First-principles data

Cu2GeO4 (I-42m) by PBEsol+U => DOS near E_F (about ±0.2 eV) 0.345 states/eV per atom
orthorhombic SnS (#44), +1.2% biaxial strain in the (010) plane by optB88-vdW (remark: doubtful) => mean atomic volume 26 A^3/atom; vs experiment: unstrained SnS (Pnma): volume 24.54 Å³/atom (diffraction)
orthorhombic TiZrO₄ (#65) by DFT (LDA) => calculated electronic band gap 2.2 eV; vs experiment: TiZrO4 (alloy, Pbcn): band gap 3.65 eV (diffuse reflectance at room temperature)
hexagonal CdZnSi (#187) by PET-MAD-S 1.6 (machine-learned potential) (remark: without LO-TO splitting) => highest phonon wavenumber at q = 0 (without LO–TO splitting) 308 cm-1
monoclinic HfTa₂Nb₂C₅ (#8), +1.6% biaxial strain in the (001) plane, other dimensions held by PET-OMAD-S (machine-learned potential) => strain energy per atom 11.35 meV atom⁻¹, average in-plane stress (tensile positive) 9.835 GPa
monoclinic CoNi₃Ge₂Si₂ (#6), +2.4% biaxial strain in the (001) plane by SevenNet-0 (machine-learned potential) => mean atomic volume 13 A^3/atom
monoclinic Hg₂ZnTe₃ (#5), +1% uniaxial strain along [100] by DFT (LDA) => calculated electronic band gap 0.6 eV
cubic K₂TaNbO₆ (#225) by DFT (PBE) => E_f -2.6 eV atom⁻¹
tetragonal NbOCl₃ (#136), -1.2% biaxial strain in the (001) plane by r²SCAN+D3(BJ) => mean atomic volume 22 A^3/atom; vs experiment: unstrained NbOCl3 (P42/mnm): volume 23.40 Å³/atom (diffraction)
hexagonal TaWCo₆ (#187) by DFT (PBEsol) => a-axis length 5.064 Å, c-axis lattice parameter 4.065 Å, theoretical density 13.21 g/cc, average nearest-neighbour interatomic distance 2.451 Å, minimum distance from Ta to its nearest neighbors 2.533 Å, longest Ta–neighbour distance in the first coordination sphere 2.549 Å
Ga3AlAs2Sb2 (Cm) by DFT (r2SCAN) (remark: without LO-TO splitting) => highest phonon wavenumber at q = 0 (without LO–TO splitting) 355 cm-1
wurtzite ZnTe (P63mc) by PBEsol+D3 => bulk modulus B 55 GPa; vs experiment: ZnTe (F-43m): bulk modulus 50.9 GPa